compound  symmetry  case  method  remark  result  expt.
tetragonal WRu<sub>2</sub>Zn  P4/mmm  -  r²SCAN  -  bulk modulus B 249 GPa  -
trigonal ZrTi<sub>4</sub>O<sub>10</sub>  P-3m1  -  r2SCAN+D3(BJ)  -  volume per atom 12.1 Å^3/atom  -
rhombohedral Ti<sub>2</sub>Se<sub>3</sub>  R-3m  -  GFN1-xTB (tight binding)  -  mean density of states in a window of roughly ±0.2 eV centred on E<sub>F</sub> 4.699 states/eV per atom  -
LaPtPb2Si  I4mm  -  r²SCAN  -  bulk modulus B 78 GPa  -
Hf2Ta3Al6  Cmmm  -  PET-OMAD-S (machine-learned potential)  without LO-TO splitting  maximum zone-center phonon frequency (no LO-TO splitting) 461 cm^-1  -
tetragonal BaSr<sub>4</sub>Y<sub>4</sub>  I4/mmm  in the BaSr<sub>4</sub>Ca<sub>4</sub> lattice  TM  -  calculated E<sub>gap</sub> 0.00 eV  -
monoclinic C<sub>2</sub>H<sub>8</sub>N<sub>2</sub>  P2<sub>1</sub>/c  at p = 1 GPa  r2SCAN+D3(BJ)  -  calculated E<sub>gap</sub> 4.95 eV  -
hexagonal CaIrO<sub>3</sub> (calcium iridate)  P6<sub>3</sub>22  -  LDA  -  volume per atom 13.0 Å^3/atom  CaIrO3 (Cmcm): volume 11.30 Å³/atom (100 K, diffraction)